DFT results

Q: What does GGA-PBE give for Cl1 H2 Li1 O1 in Cmcm (+0.75% biaxial strain in the (100) plane)?
A: The lattice constant a is 7.672 Å, the lattice constant b is 7.870 Å, the lattice constant c is 7.708 Å, the density is 1.724 g/cm³, the mean distance to the nearest neighbour is 1.447 Å and the shortest distance from Li to its first shell of neighbours is 2.033 Å.
As measured, Cl1 H2 Li1 O1 (Cmcm) has a = 7.583, b = 7.681, c = 7.623 Å (diffraction, on the paper's own axes). As measured, unstrained Cl1 H2 Li1 O1 (tetragonal, P42/nmc) has a density of 1.78 g/cm³.

Q: What does GGA-PBE give for the Lu-Mn-Fe compound LuMnFe11 in Imm2?
A: The largest spin moment on one atom is 2.650 μB.

Q: What does WC give for SrMg in Pm-3m (at 2 GPa)?
A: The density of states within about 0.2 eV of the Fermi level is 0.835 states/eV per atom and the mean Fermi velocity is 4.674 10⁵ m/s.

Task: estimate the revPBE+D3(BJ) result for hexagonal close-packed Ag (-2% biaxial strain in the (0001) plane).
Answer: lowest optical phonon at the zone centre (negative if imaginary) 71.96 cm⁻¹